Rb2NbBr2I4 (C2/m)
functional: vdW-DF
remark: doubtful: it includes the strain energy of another functional's geometry
formation enthalpy: -1.46 eV per atom

rhombohedral perovskite LaAlO<sub>3</sub>, Re<sub>Al</sub>, 1/8 substitution
functional: DD-r2SCANH
theoretical occupied-unoccupied gap: 2.935 eV
net μ<sub>spin</sub> per cell: 2 μ_B
max. atomic spin moment m<sub>s</sub>: 1.771 μ_B

VNi2Te3 (P21/m), neutral Te-on-Ni antisite (8-fold site), 24-atom cell
functional: HSE06+D3(BJ)
electronic density of states near the Fermi level (within about 0.4 eV): 0.356 states/eV per atom

Rb<sub>3</sub>KAu<sub>2</sub>Sb<sub>2</sub> (Pm, #6), V<sub>Rb</sub><sup>0</sup> (site 3 of 3), 32-atom simulation cell
functional: r²SCAN
mean outward relaxation of the nearest neighbours around the defect: -0.059 Å
maximum host-atom displacement: 0.695 Å

CsKNaP (P-3m1, #164)
functional: DFT-LDA
remark: doubtful
hole effective mass m<sub>h</sub>* harmonically averaged over directions: 2.734 m₀

(110)-oriented KO surface (Cmce, #64), 9.6-Å-thick slab
functional: r²SCAN
electron affinity χ: 0.54 eV

Nb<sub>8</sub>Pd (I4/mmm, #139), V<sub>Nb</sub><sup>0</sup> (8-fold site), 27-atom simulation cell
functional: GGA-PBEsol
electronic density of states near the Fermi level (within about 0.4 eV): 0.981 states/eV per atom

Hf<sub>4</sub>Ti<sub>2</sub>OsRu (P4/mmm, #123)
functional: SevenNet-l3i5 (machine-learned potential)
average volume per atom: 18.3 Å³/atom

HfNb3C2N2 (Cm), (010) surface, 4.6 Å film
functional: optB88-vdW
electronic density of states near the Fermi level (within about 0.2 eV): 0.716 states/eV per atom

La<sub>2</sub>NiTiO<sub>6</sub> (P2<sub>1</sub>/c, #14)
functional: WC
remark: doubtful
hole effective mass m<sub>h</sub>* harmonically averaged over directions: 0.961 m₀

MgPb<sub>4</sub>S<sub>2</sub>Se<sub>3</sub> (R3m, #160)
functional: HSE
theoretical bandgap: 0.72 eV

YPd3Au4 (I4/mmm), (100) surface, 10.2 Å film
functional: HSE
electronic density of states near the Fermi level (within about 0.2 eV): 0.332 states/eV per atom

BiInSe3 (Pnma), (100) surface, 14.7 Å film
functional: GGA-PBEsol
theoretical bandgap: 0.91 eV
experimental value: BiInSe3 (alloy, R-3m): band gap 0.85 eV (film, optical)

TaNb<sub>2</sub>C<sub>2</sub> (R-3m, #166)
functional: vdW-DF3-opt1
remark: doubtful: it includes the strain energy of another functional's geometry
formation enthalpy: -0.64 eV per atom

ScCoTiSi2 (C2/m), Fe substituting for Co, 1 in 6
functional: PET-OMat-S (machine-learned potential)
energy of substitution: 0.33 eV

HfTi<sub>4</sub>S<sub>4</sub>Se<sub>6</sub> (P3m1, #156), Sb<sub>Ti</sub> (site 2 of 4), 25% Sb doping
functional: GGA-PBEsol
electronic density of states near the Fermi level (within about 0.4 eV): 0.398 states/eV per atom

(110)-oriented Au<sub>2</sub>Ag<sub>3</sub>Cu<sub>2</sub> surface (Cmmm, #65), 12.0-Å-thick slab
functional: r²SCAN
work function φ: 4.41 eV

CaMgY<sub>2</sub>, (110)-oriented film, slab thickness of about 8 Å, indexed in the ordered cell, Ca atoms nearest the surface replaced with Na
functional: HSE
work function φ: 3.16 eV

(001)-oriented MnPd<sub>10</sub> surface (C2/m, #12), 11.8-Å-thick slab
functional: GAM
net magnetization: 0.64 μB/atom

PbO2 (Pnma), (001) surface, 8.5 Å film
functional: AM05
remark: doubtful: the cells may differ in a second way, such as a distortion that only some of them made, so their differences needn't come from the stated change
electron affinity χ: 7.35 eV

MgCoCuO4 (Imma)
functional: r²SCAN
length of lattice vector a: 5.751 Å
lattice parameter b: 5.796 Å
lattice parameter c: 8.234 Å

P<sub>4</sub>SeS<sub>5</sub> (P1, #1)
functional: r2SCAN+D3(BJ)
average volume per atom: 23.0 Å³/atom

Mg<sub>5</sub>Pd<sub>6</sub>Sn (P2/m, #10)
functional: r²SCAN
average volume per atom: 16.1 Å³/atom

La<sub>2</sub>AgCu<sub>3</sub>Al<sub>4</sub> (P-4m2, #115), V<sub>Al</sub><sup>0</sup> (site 3 of 3), 30-atom simulation cell
functional: HSE
electronic density of states near the Fermi level (within about 0.4 eV): 0.508 states/eV per atom

Pb<sub>7</sub>S<sub>5</sub>Se<sub>2</sub> (C2/m, #12), Sn<sub>Pb</sub> (site 4 of 4), 1/21 substitution
functional: HSE
energy of substitution: 0.47 eV

NbW<sub>3</sub>Mo (Fmm2, #42)
functional: GGA-PBEsol
average volume per atom: 15.9 Å³/atom

delafossite CuGaO<sub>2</sub>, Mn<sub>Cu</sub>, 7.69% Mn doping
functional: r2SCAN+rVV10
net μ<sub>spin</sub> per cell: 4.074 μ_B
max. atomic spin moment m<sub>s</sub>: 3.626 μ_B

MgSc<sub>5</sub> (P-6m2, #187)
functional: BEEF-vdW
electronic density of states near the Fermi level (within about 0.4 eV): 1.701 states/eV per atom

Hf<sub>2</sub>TaS<sub>3</sub>Te<sub>3</sub>, P<sub>Te</sub> (site 2 of 3) in a sheet, 1/9 substitution
functional: GGA-PBEsol
electronic density of states near the Fermi level (within about 0.4 eV): 0.350 states/eV per atom

(001)-oriented SrN surface (C2/m, #12), 6.6-Å-thick slab
functional: HISS
valence band maximum below the vacuum level: 1.62 eV

Co<sub>3</sub>PtNi<sub>2</sub>, (001)-oriented film, thickness ≈ 10 Å, Ru substituted for the outermost Co
functional: HSE
remark: doubtful: the run may have ended in a false, metastable or unconverged electronic or spin state
electronic density of states near the Fermi level (within about 0.2 eV): 0.245 states/eV per atom
spin polarization around the Fermi energy: -43.67 %
max. atomic spin moment m<sub>s</sub>: 2.235 μ_B

(11-20)-oriented NiSnBi surface (R-3m, #166), 8.5-Å-thick slab
functional: DFT-LDA
theoretical bandgap: 0.00 eV